Calculated properties

We ran PET-OMat-S (machine-learned potential) on δ-AuSn (strained +4.5% in shear between [0001] and [11-20]) and found that its lowest optical phonon at the zone centre (negative if imaginary) is 43.26 cm⁻¹.
As measured, unstrained BPO4 (I-4) has a size of the birefringence of 0.0056 (at 589 nm). As measured, unstrained BPO4 (high-cristobalite type, I-4) has a refractive index of 1.597 (at 589 nm, mean index). As measured, unstrained BPO4 (tetragonal I-4) has an electronic permittivity of 2.7 (single crystal, in the basal plane, 300 K, FTIR reflectivity). When cristobalite-type boron orthophosphate in I-4 ((001)-plane biaxial strain: -3%, cell clamped out of plane) is calculated with PBE, the lowest optical phonon at the zone centre (negative if imaginary) is 238.9 cm⁻¹, the mean electronic relative permittivity is 2.665, the long-wavelength refractive index (mean over directions) is 1.632 and the birefringence (extraordinary less ordinary index) is 0.013.
We ran PET-MAD-S 1.6 (machine-learned potential) on AlCu in P-6m2 and found that its lowest optical phonon at the zone centre (negative if imaginary) is 182.0 cm⁻¹.
When MgCdGe2O6 in R3 is calculated with PET-MAD-S 1.6 (machine-learned potential), the lowest optical phonon at the zone centre (negative if imaginary) is 137.4 cm⁻¹.
We ran PET-MAD-S 1.6 (machine-learned potential) on nisbite (nickel diantimonide) and found that its lowest optical phonon at the zone centre (negative if imaginary) is 83.70 cm⁻¹.
When InGaN2 in P3m1 (uniaxially strained by -3% along [1-100]) is calculated with MACE-MPA-0 (machine-learned potential), the lowest optical phonon at the zone centre (negative if imaginary) is 99.91 cm⁻¹.
When CdHgTe2 in P3m1 is calculated with r2SCAN, the lowest optical phonon at the zone centre (negative if imaginary) is 22.08 cm⁻¹.
When AlB2 in P6/mmm (-3% biaxial strain in the (0001) plane) is calculated with PBE, the lowest optical phonon at the zone centre (negative if imaginary) is 323.1 cm⁻¹.
When InGa2Sb3 in Imm2 is calculated with PET-OMat-S (machine-learned potential), the lowest optical phonon at the zone centre (negative if imaginary) is 43.81 cm⁻¹.
When tetragonal lead(II) titanate in P4mm is calculated with rev-vdW-DF2, the lowest optical phonon at the zone centre (negative if imaginary) is 89.26 cm⁻¹.
We ran PBE on GaAl2Sb3 in P3m1 and found that its lowest optical phonon at the zone centre (negative if imaginary) is 47.81 cm⁻¹.
When ScHS2 in Cmc2_1 is calculated with PET-OMat-S+D3(BJ) (machine-learned potential), the lowest optical phonon at the zone centre (negative if imaginary) is 91.58 cm⁻¹.
When YAgTe2 in P-42_1m (uniaxial [110] strain of +2%, laterally clamped) is calculated with PBEsol, the lowest optical phonon at the zone centre (negative if imaginary) is 41.40 cm⁻¹.
We ran PBEsol on Hf3ZrMo8 in R3m and found that its lowest optical phonon at the zone centre (negative if imaginary) is 86.30 cm⁻¹.
We ran SevenNet-0 (machine-learned potential) on Sr2TiNbS6 in P4/mmm and found that its lowest optical phonon at the zone centre (negative if imaginary) is -84.51 cm⁻¹.
When Pb2HfTiO6 in P4mm is calculated with PBEsol, the lowest optical phonon at the zone centre (negative if imaginary) is -65.08 cm⁻¹, the mean electronic relative permittivity is 6.777 and the long-wavelength refractive index (mean over directions) is 2.603.